ZrNbC2 (space group R-3m) by SevenNet-l3i5 (machine-learned potential) → E_f -0.7 eV atom⁻¹
Ta2NbSi6 (space group C222), uniaxially strained by +1.2% along [010] by DFT (PBE) → N(E) within ~0.2 eV of EF 0.338 states/eV per atom, elastic strain energy 2.112 meV/atom, σ (uniaxial, tension positive) 3.776 GPa
HZO (HfZrO4) (space group Pc), uniaxially strained by +2% along [010] by DFT (PBE) → lattice constant a 5.084 Å, unit cell dimension b 5.178 Å, unit-cell parameter c 5.268 Å, mass per unit volume 7.993 g/cm³, mean nearest-neighbour (NN) spacing 2.089 Å, shortest Zr–neighbor distance in the first coordination shell 2.051 Å
SrCaMg4 (space group P6_3mc) by r2SCAN+rVV10 (remark: doubtful) → N(E) within ~0.4 eV of EF 0.688 states/eV per atom
Hf2Ti6CN3 (space group C2/m) by DFT (PBEsol) → volume 13 Å³/atom
Ti2Nb3Mo3 (space group Pmm2), (010) biaxial strain, ε∥ = +2.4%, ε⊥ = 0 by rev-vdW-DF2 → N(E) within ~0.2 eV of EF 1.323 states/eV per atom
NbVC (space group P3m1) by vdW-DF-cx → volume 12 Å³/atom
Cd3ZnSe2Te2 (space group P3m1), -3% uniaxial strain along [0001] by DFT (PBE) → lattice constant a 4.491 Å, unit-cell parameter c 14.20 Å, mass per unit volume 5.463 g/cm³, mean nearest-neighbour (NN) spacing 2.664 Å, shortest Zn–neighbor distance in the first coordination shell 2.458 Å, first-shell Zn bond distance (max.) 2.659 Å
Tl2ZnBr4 (space group P21) by DFT (PBE) → average electron effective mass 0.91 mₑ
1T-chromium disulfide by rVV10 → N(E) within ~0.2 eV of EF 0.670 states/eV per atom, Fermi velocity averaged over the Fermi surface 2.706 10⁵ m/s, spin polarization around the Fermi energy 83.97 %, largest single-site spin moment (m_max) 2.199 μ_B
MgCdSn2O6 (space group Pmn2_1), +0.75% isotropic strain within the (001) plane by DFT (PBEsol) → calculated bandgap energy 1.5 eV
Zr2HfO6 (space group P-3m1), P = 10 GPa by GW (G₀W₀@PBE) → calculated bandgap energy 5.0 eV
GaAlN2 (space group P3m1), -1% isotropic strain within the (0001) plane by PET-OMat-S (machine-learned potential) → elastic strain energy 3.066 meV/atom, mean in-plane stress σ∥ (positive = tensile) -4.474 GPa
ScInGa2O6 (space group R3) by SevenNet-l3i5 (machine-learned potential) → bulk modulus B 178 GPa
Ag2TlSe2 (space group I4/mmm) by DFT (PBEsol) → volume 23 Å³/atom
AlInGa2S6 (space group R3), [11-20] axis strained by +3%, remaining dimensions unchanged by DFT-LDA → mean nearest-neighbour (NN) spacing 2.408 Å, shortest In–neighbor distance in the first coordination shell 2.520 Å, first-shell In bond distance (max.) 2.720 Å
HgCdS2 (space group P6_3mc), [0001], [11-20] shear strain component = +0.75% by B3PW91 → calculated bandgap energy 1.3 eV
Hf2Ti3Mo3N8 (space group Pm), P = 15 GPa by DFT-LDA → N(E) within ~0.4 eV of EF 0.378 states/eV per atom
LiFeNb2O6 (space group Pmm2), at 8 GPa by r2SCAN meta-GGA → lattice constant a 3.535 Å, unit cell dimension b 7.758 Å, unit-cell parameter c 3.970 Å, mass per unit volume 5.256 g/cm³, mean nearest-neighbour (NN) spacing 1.954 Å
ditungsten boride (W2B) (space group I4/mcm) by SevenNet-l3i5 (machine-learned potential) → volume 12 Å³/atom [observed: volume = 12.26 Å³/atom (diffraction)]
K2MgPbO4 (space group F-43m) by MACE-MPA-0 (machine-learned potential) → softest optical mode frequency at q = 0 (negative if unstable) -167.2 1/cm
CrPtS4 (space group P2/m) by rev-vdW-DF2 → volume 17 Å³/atom
lithium iodide (LiI) (space group P6_3mc) by DFT (PBEsol) → calculated lowest direct band-gap energy E_dir 4.215 eV [observed: LiI (P63mc): optical gap = 6.12 eV (film, exciton spectrum)]
metatelluric acid (H2TeO4) (space group P2_12_12_1) by r2SCAN+D3(BJ) → volume 11 Å³/atom